Computed values

We ran GGA-PBE on lutetium palladium silicide (LuPdSi) in Pnma, no. 62 and found that its ΔE_f is -1.0 eV atom⁻¹.

We ran r²SCAN on F₂OTi in P-6m2, no. 187 and found that its density ρ is 2.79 g/cm^3 and its cohesive energy is 5.86 eV atom⁻¹. Measurements on F2OTi (cubic, Pm-3m) find a density of 3.09 g/cm³ (X-ray diffraction).

When AgAsP₂S₆ in P2₁, no. 4 is calculated with HSE, the calculated lowest direct bandgap is 2.77 eV.

We ran GGA-PBE on barium iron chloride (Ba₂FeCl₆) in Fm-3m, no. 225 and found that its magnetic moment per atom is 0.0 Bohr magnetons per atom.

We ran r²SCAN on Ni₂RhAl₃ intermetallic in P-3m1, no. 164 and found that its density ρ is 6.76 g/cm^3, its E_hull (compound itself excluded from the hull) is 44 meV/atom, its cohesive energy is 5.05 eV atom⁻¹ and its D(E_F) is 0.53 per eV per atom.

When F₄Fe₂O₄Sr₃ in Imm2, no. 44 is calculated with r2SCAN+U, the maximum local magnetic moment is 3.86 Bohr magnetons, the saturation magnetisation μ_0M_s is 0.00 T and the energetic preference for ferromagnetism over the lowest-lying alternative ordering is -253 meV per magnetic atom.

We ran r²SCAN on ThMnNi₄ intermetallic in P-62m, no. 189 and found that its magnetic moment per atom is 0.8 Bohr magnetons per atom.

When α-ITe is calculated with r2SCAN+rVV10, the ΔE_f is -0.1 eV atom⁻¹. When it is measured, the formation enthalpy is -7.95 kJ/mol, or -0.0412 eV/atom (α, 298.15 K, vapour pressure).

When LiRaPt intermetallic in P6₃/mmc, no. 194 is calculated with r²SCAN, the density ρ is 8.86 g/cm^3, the cohesive energy is 3.45 eV atom⁻¹ and the D(E_F) is 0.459 per eV per atom.

We ran G0W0 with the Bethe-Salpeter equation (from r2SCAN) on BH₅Mg in I2₁2₁2₁, no. 24 and found that its energy of the lowest-lying direct excitonic state at the G₀W₀+BSE level is 5.96 eV and its calculated electron–hole binding energy counted in the optical gap E_opt is 1.80 eV.

When thallium strontium telluride (Tl₂SrTe₄) in Cccm, no. 66 is calculated with HSE, the calculated E_gap is 0.5 eV.

We ran r²SCAN on rubidium terbium zinc telluride (RbTbZnTe₃) in Cmcm, no. 63 and found that its average volume per atom is 35 Å³ per atom.

When B1 CV is calculated with r²SCAN, the shear modulus μ is 229 GPa and the modulus of elasticity is 555 GPa. In experiments on CV (Fm-3m), the shear modulus is 157 GPa (298 K) and the Young's modulus is 430 GPa (polycrystal, ultrasonic).

When strontium lutetium silver oxide (Sr₆Lu₁₇AgO₃₂) in Pm, no. 6 is calculated with PBE0, the calculated E_gap is 5.6 eV.

We ran GGA-PBE on cerium iridium platinum boride (CeIrPtB) in P3₂12, no. 153 and found that its ΔE_f is -0.8 eV atom⁻¹.

When defect chalcopyrite Al₂CdSe₄ in I-4, no. 82 is calculated with HSEsol, the average volume per atom is 25 Å³ per atom. In experiments on it, the volume is 25.20 Å³/atom (diffraction).

We ran r²SCAN on ordered Sr₀.₅Ca₁.₅Pb in I-42d, no. 122 and found that its ΔE_f is -0.7 eV atom⁻¹.

We ran GGA-PBE on cesium gold telluride (Cs₅AuTe₂) in Cmcm, no. 63 and found that its average volume per atom is 78 Å³ per atom.

When lanthanum cerium oxide (La₂CeO₅) in Pbam, no. 55 is calculated with the RPA on formation and cohesion (on PBEsol's orbitals), the RPA formation energy is -3.57 eV atom⁻¹.

When Li2Ta3Os2Al in Pn-3m is calculated with GGA-PBE, the average volume per atom is 15 Å³ per atom.

We ran r2SCAN+rVV10 on Mg3MnTe4 in Amm2 and found that its magnetic moment per atom is 0.0 Bohr magnetons per atom.

When LiYbAs in Pnma is calculated with r²SCAN, the average volume per atom is 20 Å³ per atom.

We ran r²SCAN on B₂C₆Nb₄Ta₃ in R-3m, no. 166 and found that its density ρ is 10.36 g/cm^3, its E_hull (compound itself excluded from the hull) is -4 meV/atom, its cohesive energy is 7.88 eV atom⁻¹ and its D(E_F) is 0.16 per eV per atom.

When Bi2CoO6 in P-31m is calculated with r2SCAN+U, the average volume per atom is 13 Å³ per atom.